First-principles data

Q: What does DFT-r2SCAN give for indium at the germanium position in Ti3TaSi3Ge in Pmm2, No. 25 (1 out of 4)?
A: The unit-cell edge length a is 3.609 angstrom, the b is 4.475 angstrom, the c-axis lattice parameter is 7.589 angstrom, the average distance from the dopant site to its 12 nearest neighbors is 2.860 angstrom and the per-atom volume change ΔV/V0 is 1.146 %.

Q: What does DFT-PBEsol give for the (100) NiRhAs surface in P4/nmm, No. 129 (t_film = 5.3 Å)?
A: The workfunction is 4.95 eV.

Q: What does DFT (LDA) give for the (100) GaAu surface in Pnma, No. 62 (t_film = 6.2 Å) (remark: doubtful: it includes the strain energy of another functional's geometry)?
A: The surface energy γ is 1.11 J/m².

Q: What does PBE+D3(BJ) give for LiBi7SbInTe14 in Pm?
A: The volume per atom is 32.0 A^3/atom.

Task: estimate the non-SCC DFTB (tight binding) result for the (110) rutile-type SiO2 surface (t_film = 9.0 Å).
Answer: surface energy γ 0.68 J/m²
In the lab, SiO2 (amorphous) shows a mean surface energy of 0.26 J/m² (296 K, total surface energy (enthalpy), heat of solution).

Q: What does DFT-r2SCAN give for the (010) surface of monoclinic Li2ZrO3 in C2/c (4.5 Å film) (remark: doubtful: it includes the strain energy of another functional's geometry)?
A: The surface energy γ is 2.87 J/m².

Q: What does r2SCAN+D3(BJ) give for BiSbSeS2 in R3m, No. 160 (remark: doubtful: it includes the strain energy of another functional's geometry)?
A: The enthalpy of mixing ΔH_mix from the R3m end members BiSbS3 and BiSbSe3 is -11.28 meV atom⁻¹.

Q: What does TPSS give for ordered Si2.5Ge0.5C2 in Imm2, No. 44 (remark: doubtful: it includes the strain energy of another functional's geometry)?
A: The ΔHf is -0.07 eV atom⁻¹.

Task: estimate the DFT (LDA) result for the (100) NiPtSiGe surface in P21, No. 4 (t_film = 10.8 Å).
Answer: workfunction 5.02 eV

Q: What does r2SCAN+D3(BJ) give for the (11-20) ZnCdSSe surface in R3m, No. 160 (t_film = 10.0 Å)?
A: The electron affinity χ is 4.01 eV.

Q: What does DFT-PBE give for phosphorus at the silicon position in ordered Ge0.875Si0.125 in Amm2, No. 38 (1 out of 4) (remark: doubtful: it includes the strain energy of another functional's geometry)?
A: The ΔE_sub is 0.34 eV.

Q: What does PET-OMat-S (machine-learned potential) give for a neutral hafnium-on-barium antisite defect (site 1 of 2) in SnHf2Ba3O9 in P-3m1, No. 164 (30-atom supercell, elemental reference states)?
A: The defect formation energy is 1.47 eV.

Q: What does WC give for the (10-10) surface of wurtzite MgTe in P63mc (4.0 Å film) (remark: doubtful: it includes the strain energy of another functional's geometry)?
A: The surface energy γ is 0.29 J/m².

Q: What does DFT-r2SCAN give for the (11-20) surface of Al2PAs in P3m1 (7.8 Å film)?
A: The theoretical energy band gap is 2.10 eV.

Q: What does DFT (LDA) give for a neutral cobalt-on-tantalum antisite defect in CuCo3WTa in R3m, No. 160 (24-atom supercell, elemental reference states)?
A: The defect formation energy is 1.16 eV.

Task: estimate the DFT-PBEsol result for Pb2SeSO6 in Pm.
Answer: bulk elastic modulus 55 GPa

Task: estimate the DFT-r2SCAN result for Ba2Ti2S5O in I4/mmm.
Answer: mass per unit volume 4.376 g/cm³, ⟨dNN⟩ 2.454 angstrom, unit-cell edge length a 6.953 angstrom, c-axis lattice parameter 8.581 angstrom, average distance d_avg from O to the 2 nearest atoms 1.925 angstrom and average distance d_avg from S to the 2 nearest atoms 2.448 angstrom

Task: estimate the DFT-PBEsol result for Te substituting for Se in glaserite-type K3NaSe2O8 in P-3m1 (1 in 6).
Answer: ΔE_sub 0.42 eV

Task: estimate the HSEsol result for MnS in Fm-3m, No. 225 (remark: not the ground state).
Answer: highest spin moment of any atom 4.477 μ_B
Measurements on it find an ordered moment of 4.54 μB (for Mn, at 4.2 K, by neutron diffraction).

Task: estimate the revPBE+D3(BJ) result for a neutral nitrogen monovacancy (site 1 of 8) in GeSi2N4 in Pm, No. 6 (cell size N_atoms = 28) (remark: doubtful: the moment doesn't fit the electron count, so bands are partly filled on this k-mesh).
Answer: net magnetic moment of the simulation cell (spin only) 0.795 μ_B and highest spin moment of any atom 0.127 μ_B

Task: estimate the DFT-PBEsol result for the (11-20) CoAgO2 surface in R-3m, No. 166 (t_film = 7.1 Å).
Answer: workfunction 4.53 eV

Q: What does DFT-PBEsol give for NaLiTa2O6 in R3?
A: The hole effective mass (harmonic mean over directions) is 2.422 m₀, the VRH shear modulus G is 81.85 GPa, the Young's modulus (Voigt–Reuss–Hill average) is 200.4 GPa, the C11 is 228.5 GPa, the C12 is 45.74 GPa and the C13 is 76.12 GPa.

Q: What does DFT-PBEsol give for a neutral W vacancy in WMo2Si6 in C222 (36-atom cell, from the pure elements)?
A: The defect formation energy is 2.68 eV.

Q: What does DFT-PBEsol give for selenium at the phosphorus position in wurtzite InP in P63mc, No. 186 (1 out of 18)?
A: The theoretical maximum gap around the Fermi energy is 0.539 eV and the theoretical occupied-unoccupied gap is 0.000 eV.
Measurements on InP (P63mc) find a band gap of 1.42 eV (nanostructure, 300 K, photoluminescence).

Task: estimate the DFT-PBEsol result for AlGaInP3 in Imm2, No. 44.
Answer: unit-cell edge length a 3.948 angstrom, b 3.956 angstrom, c-axis lattice parameter 16.81 angstrom, mass per unit volume 3.851 g/cm³, ⟨dNN⟩ 2.398 angstrom and shortest interatomic distance 2.372 angstrom

Task: estimate the MACE-MPA-0 (machine-learned potential) result for GaB3P4 in P-43m.
Answer: Vickers hardness predicted by an empirical model 9.457 GPa, longitudinal wave speed cL in a polycrystal 7.668 km/s, polycrystalline shear wave velocity 4.239 km/s and Debye temperature from elastic constants 591.1 K

Task: estimate the DFT-r2SCAN result for the (110) InAgYNa surface in P4mm, No. 99 (t_film = 5.1 Å).
Answer: workfunction 3.12 eV

Q: What does DFT-PBEsol give for the (110) rock-salt TaC surface in Fm-3m, No. 225 (t_film = 7.9 Å)?
A: The density of states N(E) averaged over approximately EF ± 0.2 eV is 0.441 states/eV per atom.

Q: What does HSEsol give for the (10-10) InN surface (t_film = 6.1 Å)?
A: The theoretical energy band gap is 1.32 eV.
In experiments on bulk InN (P63mc), the band gap is 0.7 eV (300 K, direct).

Task: estimate the WC result for MnCoPdNi in Pmm2.
Answer: density of states N(E) averaged over approximately EF ± 0.2 eV 0.892 states/eV per atom, mean Fermi velocity ⟨vF⟩ 2.593 10⁵ m/s, spin polarisation of the electronic states near the Fermi level -32.70 % and highest spin moment of any atom 3.236 μ_B

Q: What does vdW-DF give for HfSi3O8 in C2/m?
A: The theoretical maximum gap around the Fermi energy is 3.532 eV and the theoretical occupied-unoccupied gap is 3.532 eV.

Task: estimate the DFT-PBEsol result for a neutral Li vacancy in LiAlSn2O6 in R3 (40-atom cell, from the pure elements).
Answer: defect formation energy 5.52 eV